Simulation summary

| Formula | Space group | Case | lab value | Theory | Remark | Result |
|---|---|---|---|---|---|---|
| Co2PtNi3 | P3m1 | -3.6% biaxial strain in the (0001) plane, other dimensions held | - | DFT-PBEsol | - | magnetic moment per atom 0.89 μB/atom |
| YFe2Ge2 | I4/mmm | +0.75% biaxial strain in the (001) plane | - | DFT-PBEsol | doubtful | magnetic moment per atom 0.16 μB/atom |
| Br4 C1 N2 S3 | Pna21, no. 33 | under 1 GPa | - | r2SCAN+D3(BJ) | doubtful: two programs disagree under rVV10 | electron effective mass 5.01 m_e |
| Bi1 Pb1 Pd6 | Amm2, no. 38 | - | - | hybrid DFT (HSE06) | - | electronic density of states near the Fermi level (within about 0.4 eV) 0.344 states/eV per atom |
| inverse perovskite Ba3GeO | Pnma, no. 62 | applied [001]–[100] shear of +1.2% | - | DFT-PBEsol | doubtful: the gap is so narrow that the bands may be inverted | electron effective mass 0.40 m_e |
| CH7Ga3O | P-1, no. 2 | biaxially strained by -1.2% in the (010) plane | - | r2SCAN0 | - | computed band gap Eg 4.56 eV |
| Nb5Mn4Ru | P4/mmm | +3% biaxial strain in the (001) plane | - | DFT (r2SCAN) | - | a 3.163 Å; unit-cell parameter c 15.13 Å; theoretical density 8.617 g/cm^3; mean nearest-neighbor separation 2.682 Å; shortest Mn nearest-neighbour distance 2.662 Å; longest Mn–X distance (X = first-shell neighbor) 2.712 Å |
| Mn1 Ni5 | P-62m, no. 189 | - | - | PBEsol+DMFT | - | max. long-lived d moment (PM state) 3.391 Bohr magnetons; largest unscreened (instantaneous) d-shell local moment 3.585 Bohr magnetons |
| ilmenite CdTiO3 | R-3 | - | CdTiO3 (R-3): band gap = 3.98 eV (film, 125.07 nm, UV-Vis transmission) | PBEsol+DMFT | - | computed band gap Eg 4.29 eV |
| Hf3 Ni4 Zn2 | C2/m, no. 12 | - | - | hybrid DFT (HSE06) | - | electronic density of states near the Fermi level (within about 0.2 eV) 0.448 states/eV per atom |
| As1 F1 O1 | Cc, no. 9 | +3% (100) biaxial strain, out-of-plane dimension fixed | - | DFT (r2SCAN) | - | electron effective mass 0.90 m_e |
| brownmillerite Ca2Al2O5 | - | under 2 GPa | - | hybrid DFT (HSE06) | - | electron effective mass 0.47 m_e |
| Be2 S3 Te1 Zn2 | Cm, no. 8 | - | - | MACE-MPA-0 (machine-learned potential) | - | ΔHf -0.66 eV per atom |
| Fe2 N3 Na1 Sr2 | Cc, no. 9 | - | - | hybrid DFT (HSE06) | - | computed band gap Eg 1.68 eV |
| Au5 Cr3 | Cmmm, no. 65 | under 6 GPa | - | GAM | not the ground state | electronic density of states near the Fermi level (within about 0.2 eV) 0.481 states/eV per atom; spin polarization near the Fermi level 20.12 %; largest atomic spin magnetic moment 3.759 Bohr magnetons |
| Ti3Sn | Cmcm | +3.38% shear strain between [100] and [010] | - | DFT-PBEsol | - | electronic density of states near the Fermi level (within about 0.2 eV) 1.008 states/eV per atom; strain energy 2.353 meV per atom; shear stress 1.194 GPa |
| K5HBr4 | R-3m | - | - | PET-MAD-S 1.6 (machine-learned potential) | - | compression modulus 14 GPa |
| Ag8Ni | I4/mmm | - | - | MVS | - | electronic density of states near the Fermi level (within about 0.2 eV) 0.322 states/eV per atom |
| Au3 Na1 Te4 Ti1 | P-43m, no. 215 | - | - | SevenNet-0 (machine-learned potential) | - | ΔHf -0.47 eV per atom |
| O5 Sb1 Ta1 | Pmc21, no. 26 | - | - | DFT-PBEsol | - | lowest ω_opt(Γ) (< 0 if imaginary) 19.01 1/cm |
| Al6 Co1 Mo1 W1 | P2, no. 3 | - | - | DFT-PBEsol | - | electronic density of states near the Fermi level (within about 0.2 eV) 0.529 states/eV per atom |
| C7H5Br2NO2 | P-1, no. 2 | uniaxially strained by +2% along [010] | - | r2SCAN+rVV10 | doubtful | electron effective mass 5.77 m_e |
| Rb2 Sn1 Te4 Zn1 | I-42m, no. 121 | - | - | GLLB-SC | - | electron effective mass 0.38 m_e |
| Co2 Ga3 Mn1 | P4/mmm, no. 123 | - | - | DFT (r2SCAN) | - | average volume per atom 12.4 Å³ per atom |
| Al1 Au1 Cd2 Te4 | I-42m, no. 121 | - | - | DFT (LDA) | doubtful: it includes the strain energy of another functional's geometry | ΔHf -0.30 eV per atom |
| C1 Se2 | P42/mnm, no. 136 | - | - | HSE06+D3 | doubtful | directionally averaged hole effective mass (harmonic mean) 0.958 m_e |
| Fe4 Mn1 Pd4 Pt3 | Pmmm, no. 47 | applied [100]–[010] shear of +3% | - | DFT (r2SCAN) | not the ground state | electronic density of states near the Fermi level (within about 0.4 eV) 0.649 states/eV per atom; spin polarization near the Fermi level -50.01 %; largest atomic spin magnetic moment 3.958 Bohr magnetons |
| chalcopyrite AgInS2 | I-42d, no. 122 | biaxially strained by +1.5% in the (001) plane | unstrained AgInS2 (tetragonal chalcopyrite, I-42d): band gap = 1.87 eV | hybrid DFT (HSE06) | - | computed smallest direct gap 1.541 eV |
| Se3 Sr4 Te1 | P4/mmm, no. 123 | - | - | DFT (r2SCAN) | doubtful | electron effective mass 0.37 m_e |
| Mg6 O8 Sn1 | Fm-3m, no. 225 | +1.5% (001) biaxial strain, out-of-plane dimension fixed | - | DFT-PBEsol | doubtful | directionally averaged hole effective mass (harmonic mean) 1.576 m_e |
| Ba2 O6 Ta1 Y1 | P4/mmm, no. 123 | - | - | MACE-MPA-0 (machine-learned potential) | - | ΔHf -3.18 eV per atom |
| Na2HF | P4/mmm | - | - | DFT (r2SCAN) | - | average volume per atom 12.6 Å³ per atom |